DFT results

We ran PBEsol on Ga4PAs3 (Cm) and found that its lowest ω_opt(Γ) (< 0 if imaginary) is 54.84 cm-1.

When orthorhombic TaVNbCN2 (Amm2) ((010) biaxial strain, ε = -3%) is calculated with SCAN, the N(E) within ~0.4 eV of EF is 0.314 states/eV per atom.

When orthorhombic TiNbVN3 (Imm2) is calculated with SevenNet-l3i5 (machine-learned potential), the isotropic shear modulus μ (Hill approximation) is 102.9 GPa, the polycrystalline Young's modulus (Hill) is 278.6 GPa, the Hill-averaged Poisson ratio is 0.354, the polycrystalline longitudinal sound velocity is 8.312 km s⁻¹, the isotropic aggregate VS is 3.948 km s⁻¹ and the Debye temperature derived from elastic moduli is 617.9 K.

When hexagonal Mn2BiCl (P-6m2) is calculated with HSE06, the calculated electronic band gap is 0.16 eV.

We ran PBE on monoclinic SnGeSi4O12 (C2) ((001) biaxial strain, ε = +1%) and found that its average volume per atom is 14.5 Å³/atom.

We ran SCAN on Ru3Mo2NiCu2 (C222) (on the lattice of Ru3Co2NiCu2) and found that its calculated electronic band gap is 0.00 eV.

When orthorhombic Mg4SSeTe2 (Amm2) is calculated with PBEsol, the harmonic mean of the directional hole effective masses is 0.443 m0 and the ΔE relative to the Pmm2 configuration is 4.665 meV per atom.

We ran PBEsol on monoclinic PtNiGeSi (Pm) and found that its shortest Pt nearest-neighbour distance is 2.371 Å and its maximum first-shell bond length around platinum is 2.915 Å.

When tetragonal Al2Cd (I4/mmm) is calculated with PBE, the ρ_calc is 4.869 g/cm3, the average nearest-neighbor distance is 2.891 Å, the lattice parameter a is 3.035 Å, the lattice parameter c is 12.32 Å and the average Cd-site bond length (12 nearest neighbors) is 3.044 Å.

We ran MACE-MPA-0 (machine-learned potential) on tetragonal Ge2Si (I-4m2) ((001) biaxial strain, ε = +2%) and found that its strain-induced change in total energy is 6.399 meV per atom and its avg. in-plane stress (+ = tension) is 2.257 GPa.

We ran TPSS on BaMo6S8 (R-3) and found that its N(E) within ~0.4 eV of EF is 0.484 states/eV per atom.

When orthorhombic GaAlPSb (Pmm2) ((010) biaxial strain, ε = +2%) is calculated with PBE0 (remark: doubtful: the step to a band edge, which was taken from another method's bands, may not hold here), the calculated smallest direct gap is 1.507 eV.

We ran HSEsol on a sheet of WMoS4 (+0.75% biaxial strain in its plane) and found that its calculated electronic band gap is 2.31 eV.

When trigonal Sn3N4 (P31c) (-2.4% strain applied along the [1-100] axis) is calculated with SevenNet-l3i5 (machine-learned potential), the strain-induced change in total energy is 3.539 meV per atom and the σ (uniaxial, tension positive) is -2.631 GPa.

We ran PBEsol on tetragonal MnCoPd3Ni3 (P-4m2) ((001) biaxial strain, ε = +0.5%) and found that its N(E) within ~0.2 eV of EF is 1.091 states/eV per atom, its spin polarisation near the Fermi level is -68.69 %, its maximum site-projected spin moment is 3.489 μB, its strain-induced change in total energy is 0.484 meV per atom and its avg. in-plane stress (+ = tension) is 1.258 GPa.

We ran MS2 on a sheet of BiTaSe4 (-1% uniaxial strain in its plane, at right angles to a shortest lattice vector) and found that its N(E) within ~0.2 eV of EF is 0.304 states/eV per atom.

We ran PBE on 1H-CaAlSi ((0001) biaxial strain, ε = +0.5%) and found that its lowest ω_opt(Γ) (< 0 if imaginary) is 104.3 cm-1.

We ran PET-OMat-S (machine-learned potential) on orthorhombic Ti3VSi4 (Pmmm) (+1.2% strain applied along the [100] axis) and found that its strain-induced change in total energy is 1.009 meV per atom and its σ (uniaxial, tension positive) is 1.776 GPa.

We ran PBE on M'-YTaO4 (P2/c) ((001) biaxial strain, ε = +1.6%) and found that its maximum first-shell bond length around oxygen is 2.009 Å and its perpendicular strain ε⊥ along the (001) normal is -0.963 %.

When a sheet of GeBi2Se2Te2 is calculated with r2SCAN, the average in-plane Young's modulus Y2D is 75.73 N/m.

We ran PBEsol on cubic Ag4NBr (P-43m) and found that its C11 is 51.20 GPa, its C12 is 53.71 GPa and its C44 is -3.02 GPa.

When monoclinic Ga2InBAs4 (Pm) ((001) biaxial strain, ε = +2.4%) is calculated with r2SCAN, the average volume per atom is 22.4 Å³/atom.

When rhombohedral BaRuN2 (R3m) is calculated with rev-vdW-DF2, the N(E) within ~0.2 eV of EF is 0.570 states/eV per atom and the Fermi-surface average of vF is 2.653 10⁵ m/s.

When monoclinic Mg3HgSe4 (Pm) is calculated with PBEsol, the calculated electronic band gap is 1.13 eV.

When tetragonal CaCu2Si2 (I4/mmm) is calculated with PBE, the average volume per atom is 16.5 Å³/atom. Measurements on it find a volume of 16.32 Å³/atom (diffraction).

We ran vdW-DF-cx on rhombohedral HfZrO4 (R-3m) and found that its relative energy E_rel (reference: I41/a structure) is 23.50 meV per atom.

We ran PBEsol on Nb3WNi4Si4 (Pm) and found that its ρ_calc is 8.602 g/cm3, its average nearest-neighbor distance is 2.383 Å, its lattice parameter a is 6.146 Å, its unit cell dimension b is 3.631 Å, its lattice parameter c is 7.005 Å and its angle β between the conventional lattice vectors a and c is 90.59 degrees.

We ran HSE06@PBE on tetragonal SrBiS2F (P4/nmm) and found that its calculated electronic band gap is 1.25 eV. In the lab, it shows a band gap of 1.07 eV (tetragonal layered, powder, optical absorption).

When Ti3PtSi4 (Pm) is calculated with PET-OMat-S (machine-learned potential), the ΔEf is -0.59 eV/atom.

When Nb2Si3C3Sn2 (P3m1) is calculated with rev-vdW-DF2, the N(E) within ~0.2 eV of EF is 0.666 states/eV per atom.

We ran BLYP+D3 on a sheet of Al6TeSe3S2 (remark: doubtful) and found that its ionization potential is 5.43 eV.

When tetragonal SnCdO2 (P4mm) (at 1.5 GPa) is calculated with PBE, the harmonic mean of the directional hole effective masses is 0.702 m0.